Calculated properties

- InAl5P6 [C222]: PET-MAD-S 1.6+D3(BJ) (machine-learned potential) (remark: without LO-TO splitting) top zone-centre optical mode 448 cm-1
- FeCo2Ga3 [P4/mmm]: PET-OMat-S (machine-learned potential) G_Hill 73.43 GPa, E_VRH 193.2 GPa, C11 230.8 GPa, C12 151.7 GPa, C13 140.5 GPa, C33 243.3 GPa
- Ag₁₂FeIn₃ [P4/mmm]: DFT-PBEsol bulk elastic modulus 110 GPa
- Ga₂Ni₂Sr [P4/nmm]: MACE-MPA-0 (machine-learned potential) bulk elastic modulus 66 GPa
- Pt3TeSe3S2 [Cm], -3% biaxial strain in the (010) plane: DFT-PBEsol distance from platinum to the furthest atom in its first coordination sphere 2.616 Å, lattice strain Δd/d0 of the (010) planes 1.592 %
- C6H14F2N2O10Sn2 [P-1], at 1 GPa: GLLB-SC CBM effective mass 3.79 m_e
- C₃H₆Cl₆Si₃ [P1̄], external pressure of 2 GPa: rVV10 (remark: without LO-TO splitting) top zone-centre optical mode 3048 cm-1
- BaEuAg2Cu2Ge4 [C222], +2% uniaxial strain along [001]: CHGNet 0.3.0 (machine-learned potential) average volume per atom 21.1 A^3/atom
- dhcp Co [P6₃/mmc], AFM, alternating (112̄0) planes: DFT-PBEsol mass density 9.937 g/cm3, average nearest-neighbor distance 2.404 Å; vs measured: Co (α, hcp, P63/mmc): density 8.9 g/cm³ (293 K)
- Ta4TiVFe2 [P4/mmm]: rMS-RPBEl computed band gap 0.00 eV
- SSeW [Pm], +2.25% [001] uniaxial strain: DFT (LDA) computed smallest direct gap 1.323 eV; vs measured: SSeW (alloy, P63/mmc): optical gap 1.77 eV (1 layer, micro-photoluminescence peak)
- CdHg₃Te₅Zn [R3m]: DFT-PBEsol average volume per atom 33.2 A^3/atom